First-principles data

* cubic VW in Pm-3m, No. 221: BEEF-vdW formation energy per atom -0.07 eV atom⁻¹
* monoclinic CuPdAg4 in C2/m, No. 12: HSE06 lowest q = 0 optical phonon frequency ν_opt (minus sign if imaginary) 70.71 cm^-1
* cubic BaAlF6 in Fm-3m, No. 225: WC formation energy per atom -3.12 eV atom⁻¹
* Ba4Pt2ZnCuSb4 in Imm2: r2SCAN+D3(BJ)-ATM density of electronic states g(E) within roughly 0.4 eV on either side of the Fermi level 0.210 states/eV per atom
* delafossite AgInO2 in R-3m: PBEsol lattice parameter a 3.275 Å, unit cell dimension c 18.83 Å, ρ_calc 7.253 g/cm^3, average nearest-neighbor distance 2.093 Å, minimum first-shell distance around In 2.174 Å, maximum first-shell bond length around indium 2.174 Å; vs measured: a = 3.276, c = 18.875 Å (3-layer polytype, powder X-ray diffraction)
* tetragonal LaPtIn3 in I4mm, No. 107, +1% biaxial strain in the (001) plane: r2SCAN+D3(BJ)-ATM+SOC mean atomic volume 24.6 Å³/atom
* monoclinic CaMg3H4P4 in P2, No. 3: PBEsol bulk modulus K 25 GPa
* orthorhombic Zr3VCo2 in Fmm2, No. 42: HSE06 density of electronic states g(E) within roughly 0.4 eV on either side of the Fermi level 0.783 states/eV per atom, maximum zone-centre vibrational frequency of the computational cell 226.5 cm^-1
* monoclinic Cu4SnSiS6 in Cm, No. 8: B1WC calculated band gap Eg 1.36 eV; vs measured: Cu2Sn0.5Si0.5S3 (alloy, Cc): band gap = 1.4 eV
* MgCd3SeTe3 in R3m, +2.4% shear strain between [11-20] and [0001]: r2SCAN lowest q = 0 optical phonon frequency ν_opt (minus sign if imaginary) 24.08 cm^-1
* orthorhombic RhPt3 in Pmmm, No. 47: r2SCAN-L (remark: doubtful) average vF 2.881 10⁵ m/s
* tetragonal Ta3W2V in P4/mmm, No. 123: PET-OMat-S (machine-learned potential) bulk modulus K 213 GPa
* rhombohedral Ca2Mg3Al in R-3m, No. 166: AM05 density of electronic states g(E) within roughly 0.2 eV on either side of the Fermi level 0.631 states/eV per atom
* CsRbCd2As2 in P4mm: PBEsol (remark: without LO-TO splitting) highest phonon wavenumber at q = 0 (without LO–TO splitting) 170 cm^-1
* cubic SrFeO3: r2SCAN+rVV10 mean atomic volume 11.1 Å³/atom
* tetragonal Cs2K2OIBr in I4mm, No. 107, on the lattice of Cs2Rb2OIBr: DSH calculated minimum direct band gap 4.591 eV
* SrIn2O4 in P21/m: r2SCAN relative permittivity εr (electronic contribution, averaged over directions) 3.789, mean long-wavelength refractive index 1.946
* KAlSeTe in I212121, +3.6% uniaxial strain along [010]: PBEsol strain energy Es 4.584 meV atom⁻¹, σ_uniaxial (tensile > 0) 1.288 GPa
* monoclinic Sr2As2O2Se3 in C2/m, No. 12: r2SCAN+D3(BJ) (remark: doubtful) me* 0.32 m0
* orthorhombic La3In2 in Immm, No. 71, -2.4% biaxial strain in the (010) plane: HSEsol+SOC mean atomic volume 30.0 Å³/atom
* orthorhombic GaAl3P3Sb in Pmm2, No. 25: WC (remark: doubtful) direction-averaged hole mass mh (harmonic mean) 0.357 m0
* tetragonal Mg2NbPd3 in P4/mmm, No. 123, +2% biaxial strain in the (100) plane, other dimensions held: r2SCAN (remark: without LO-TO splitting) highest phonon wavenumber at q = 0 (without LO–TO splitting) 265 cm^-1
* rhombohedral Mg3BeS4 in R-3m, No. 166: PBEsol me* 0.38 m0
* tetragonal V3Cu2 in I4/mmm, No. 139, at 4 GPa: MACE-MPA-0 (machine-learned potential) (remark: without LO-TO splitting) highest phonon wavenumber at q = 0 (without LO–TO splitting) 250 cm^-1
* 10H-SiC in P3m1, No. 156, at 16 GPa: r2SCAN mean atomic volume 9.7 Å³/atom; vs measured: SiC (P3m1) at ambient pressure: volume = 10.34 Å³/atom (diffraction)
* orthorhombic Pb7C3 in Imm2, No. 44: PBEsol (remark: without LO-TO splitting) highest phonon wavenumber at q = 0 (without LO–TO splitting) 509 cm^-1
* monoclinic Cu4Mg2SiGeS8 in Pm, No. 6: PBEsol bulk modulus K 80 GPa
* tetragonal TiPt2Ag in I4/mmm, No. 139: LAK formation energy per atom -0.60 eV atom⁻¹
* Gd2Co2Si5Ge in Amm2: HSE03 calculated band gap Eg 0.00 eV
* monoclinic Mg4STe2Se in Pm, No. 6: TM (remark: doubtful) direction-averaged hole mass mh (harmonic mean) 0.473 m0
* cubic ScZrRhCu in F-43m, No. 216, +1.5% biaxial strain in the (001) plane: PET-OMAD-S (machine-learned potential) lowest q = 0 optical phonon frequency ν_opt (minus sign if imaginary) 67.01 cm^-1
* tetragonal Ag2CuSbTe4 in I-42m, No. 121: PET-OMAD-S (machine-learned potential) formation energy per atom 0.04 eV atom⁻¹